| Compound | Symmetry | System | Functional | Remark | Result | observed |
|---|---|---|---|---|---|---|
| Ga2MoO6 | P42/mnm | - | r²SCAN+U+rVV10 | - | formation energy -2.0 eV atom⁻¹ | - |
| LaY7Cr8Te8O48 | P-1 | (0001) surface | r²SCAN+U | - | γ_surf 1.5 J/m^2 | - |
| K2FeF5(001) | C2/m | - | r²SCAN+U | - | γ_surf 0.3 J/m^2 | - |
| Cu2InBTe4 | I-4 | - | r²SCAN | - | atomic volume 26 Å3/atom | - |
| Sb5Se8(211) | F-43m | - | r²SCAN+rVV10 | - | γ_surf 0.2 J/m^2 | - |
| Cd2Si(P2O7)2 | C2/c | - | r²SCAN | - | net spin moment 0.0 Bohr magnetons per atom | - |
| Rb2LiAlH6 | P-3m1 | - | r²SCANh | - | computed Eg 3.7 eV | - |
| Pd6S | P-31c | - | r²SCAN | - | incompressibility 154 GPa | - |
| La2Ni3 | P21/c | without spin polarization | r²SCAN | - | atomic volume 19 Å3/atom | La2Ni3 (Cmce): volume 19.68 Å³/atom (diffraction) |
| chalcopyrite MgSnP2 | - | - | HSE06 with spin-orbit coupling | - | difference between the direct and fundamental band gaps (HSE06+SOC) 0.00 eV; SOC-induced band gap narrowing (HSE06) 0.01 eV | - |
| EuTl3 | P63/mmc | - | r²SCAN+rVV10 | - | shear elastic modulus 9 GPa; elastic modulus (E) 25 GPa | - |
| Gd2Ni2O5(201) | P4/mmm | - | r²SCAN+U | perhaps lowered by a distortion | γ_surf 0.7 J/m^2 | - |
| NdCo9Si4 | I4/mcm | - | r²SCAN | 4f moments left out | net spin moment 0.7 Bohr magnetons per atom | saturation moment per atom 0.251 μB (2 K, magnetisation at 6 T) |
| SrZrTe3 | Pnma | - | r²SCAN+rVV10 | - | shear elastic modulus 21 GPa; elastic modulus (E) 53 GPa | - |
| Y3GaN(110) | Pm-3m | - | r²SCAN | - | γ_surf 1.3 J/m^2 | - |
| Cr2SnTeO8 | Cmmm | - | r²SCAN+U | - | formation energy -1.9 eV atom⁻¹ | - |
| HoNi2Al5 | Immm | beryllium interstitial defect | r²SCAN | 4f moments left out | single-atom beryllium binding energy in the host -1.62 eV; volume change on inserting one Be atom 9.1 Å3; net cell magnetic moment change ΔM for one added Be atom 0.00 Bohr magnetons | - |
| LaIr2Ga2 | P4/nmm | face: (0 0 1) | PBEsol | - | average surface energy of the equilibrium crystal shape 1.45 J/m^2; percentage of total facet area from the dominant form in the equilibrium morphology 49 %; flatness of the Wulff polyhedron 1; particle elongation (Gibbs–Wulff construction) 1.03; degree of sphericity of the equilibrium crystal habit 0.95; formation energy ΔEf for a 5 nm crystallite -0.494 eV atom⁻¹ | - |
| ThCr2Si2C | P4/mmm | (101) surface, no spin | LDA | - | γ_surf 2.4 J/m^2 | - |
| Cu2CdSnSeS3 | Cm | (100) surface | r²SCAN+rVV10 | may be polar | γ_surf 0.6 J/m^2 | - |
| Cd2Zn2Te3Se | C2 | - | HSEsol | - | computed direct band gap 1.69 eV; computed band gap including spin-orbit coupling 1.44 eV; ρ_calc 5.81 g/cm3; energy above the lowest-energy combination of other phases 25 meV/atom | - |
| Al4TiO8 | C2/m | - | HSE06 | - | computed Eg 4.3 eV | - |
| CaLu2O4 | Pnma | - | DD-r²SCANH with spin-orbit coupling | - | excess of the smallest direct bandgap over the fundamental bandgap at the DD-r2SCANH level 0.00 eV | - |
| La6Ir3Ag | P21/m | - | r²SCAN | - | atomic volume 30 Å3/atom | - |
| Y2AlGe3 | Pnma | (103) surface | r²SCAN | - | work function Φ 3.4 eV | - |
| Au3AsS4 | Pmn21 | - | HSE06 | - | computed Eg 2.2 eV | - |
| barium tritelluride (BaTe3) | P-421m | - | r²SCAN+rVV10 | - | net spin moment 0.0 Bohr magnetons per atom | - |
| Ti3SnO8(100) | P-421m | - | r²SCAN | - | γ_surf 1.0 J/m^2 | - |
| CrVO4-type indium(III) phosphate | - | - | r²SCAN+rVV10 | - | ρ_calc 4.85 g/cm3; energy above the lowest-energy combination of other phases -70 meV/atom; cohesive energy 5.21 eV atom⁻¹ | density 4.828 g/cm³ (orthorhombic) |
| Ho2Nb3Si4 | Pnma | - | r²SCAN | - | ρ_calc 7.44 g/cm3; energy above the lowest-energy combination of other phases -81 meV/atom; density of states at the Fermi level 0.32 per eV per atom | - |
| TiVTc2(221) | Fm-3m | - | r²SCAN | - | γ_surf 3.1 J/m^2 | - |
| LaScIr(001) | P4/nmm | - | r²SCAN+rVV10 | - | work function Φ 2.7 eV | - |